Task: estimate the DD-r2SCANH+SOC result for ordered SrPb$_2$I$_{5.5}$Br$_{0.5}$ (#6).
Answer: calculated smallest valence-to-conduction band gap at the same k-point 2.724 eV

Q: What does DFT-r2SCAN give for ordered In$_{0.875}$Al$_{0.125}$P (#25) (remark: doubtful: the cells may differ in a second way, such as a distortion that only some of them made, so their differences needn't come from the stated change)?
A: The density of states within about 0.4 eV of the Fermi energy is 0.305 states/eV per atom.

Task: estimate the r2SCAN+D3(BJ) result for C$_{16}$H$_8$S$_3$ (#19).
Answer: V/N 11 Å³/atom
Experimentally, C16H8S3 (P212121) has a volume of 11.37 Å³/atom (173 K, diffraction).

Q: What does PET-OMAD-S (machine-learned potential) give for Mg$_2$Ti$_4$CN (#164) (-3% uniaxial strain along [0001])?
A: The V/N is 14 Å³/atom.